BaMgCd4Sb4 in P2/m; DFT (PBE); compression modulus: 37 GPa
InAlO3 in R-3c; MACE-MPA-0 (machine-learned potential); compression modulus: 176 GPa
Co2NiCu in I4/mmm; MACE-MPA-0 (machine-learned potential); compression modulus: 190 GPa
TiSnTe4 in P2/m; optB88-vdW; compression modulus: 29 GPa
Cd3Te4Zn in P3m1; rev-vdW-DF2; compression modulus: 39 GPa
2H-GeSi; r2SCAN meta-GGA; compression modulus: 86 GPa
rock-salt LaSb in Fm-3m; r2SCAN+D4; compression modulus: 56 GPa; vs experimental value: bulk modulus 71.5 GPa (powder, high-pressure X-ray diffraction)
Cd2MgO3 in P3m1; DFT (PBE); compression modulus: 96 GPa
Hf3N6Nb2Si in P-3m1; MACE-MPA-0 (machine-learned potential); compression modulus: 247 GPa
GaIn2LuO6 in P-6m2, keeping the ScIn2GaO6 lattice; MACE-MPA-0 (machine-learned potential); compression modulus: 184 GPa
AlGa2N12Sc8Y in C2/m; PET-OMat-S (machine-learned potential); compression modulus: 189 GPa
YPb3 in Pm-3m; MACE-MPA-0 (machine-learned potential); compression modulus: 48 GPa
ZrTa2Ge3 in P-3m1; MACE-MPA-0 (machine-learned potential); compression modulus: 137 GPa
BiCd4O4Y in P4/mmm; PET-OMat-S (machine-learned potential); compression modulus: 67 GPa
FeIr6Co in P4/mmm; MACE-MPA-0 (machine-learned potential) (remark: not the ground state); compression modulus: 326 GPa
BiSb in P21/m; DFT-LDA; compression modulus: 43 GPa